We ran DFT (LDA) on Fe2MnPdNi4 (P4/mmm) and found that its magnetic moment per atom is 1.1 μ_B/atom.

When CrPt3 (I4/mmm) (spins up-up-down-down) is calculated with PBEsol+SOC, the magnetic moment per atom is 0.0 μ_B/atom. As measured, Cr0.25Pt0.75 (Pm-3m) has a saturation moment per atom of 0.63 μB (spontaneous magnetization).

When RuF2I2 (Cmmm, no. 65) is calculated with rVV10, the magnetic moment per atom is 0.0 μ_B/atom.

When Ni4Co (R-3m, no. 166) (uniaxial strain ε = -1.2% along [0001]) is calculated with DFT-PBEsol, the magnetic moment per atom is 0.8 μ_B/atom.

When URu3B2 (P6/mmm) is calculated with MS-B86bl, the magnetic moment per atom is 0.2 μ_B/atom.

We ran rev-vdW-DF2 on Pt3VSe6Te2 (P3m1, no. 156) (uniaxial strain ε = -1% along [11-20]) and found that its magnetic moment per atom is 0.1 μ_B/atom.

When TiIn2KCl6 (R3, no. 146) (uniaxial strain ε = -1% along [1-100]) is calculated with DFT-PBEsol, the magnetic moment per atom is 0.1 μ_B/atom.

We ran AM05 on MoZnF6 (R-3, no. 148) and found that its magnetic moment per atom is 0.2 μ_B/atom.

We ran DFT-r2SCAN on CrMgO3 (Cmcm, no. 63) and found that its magnetic moment per atom is 0.4 μ_B/atom.

We ran DFT-PBEsol on Fe8Ag (I4/mmm) and found that its magnetic moment per atom is 2.2 μ_B/atom.

When MnMg2As2O8 (P-1, no. 2) is calculated with DFT-PBEsol, the magnetic moment per atom is 0.4 μ_B/atom.

We ran r2SCAN+SOC on NiRuCo4 (P-6m2, no. 187) and found that its magnetic moment per atom is 1.3 μ_B/atom.

When HfFe2 (Fd-3m) (on the lattice of HfMo2) is calculated with WC, the magnetic moment per atom is 1.3 μ_B/atom. Measurements on unstrained HfFe2 (MgCu2 type, Fd-3m) find a saturation moment per atom of 0.973 μB.

We ran r2SCAN+rVV10 on Na6CrFeSi2C2O14 (Pm) (+0.75% shear strain between [010] and [100]) (remark: not the ground state) and found that its magnetic moment per atom is 0.3 μ_B/atom.

We ran AM05 on PtCo3 (I4/mmm, no. 139) and found that its magnetic moment per atom is 1.4 μ_B/atom.

When MnNaKH6 (I-4m2, no. 119) is calculated with DFT-PBEsol, the magnetic moment per atom is 0.3 μ_B/atom.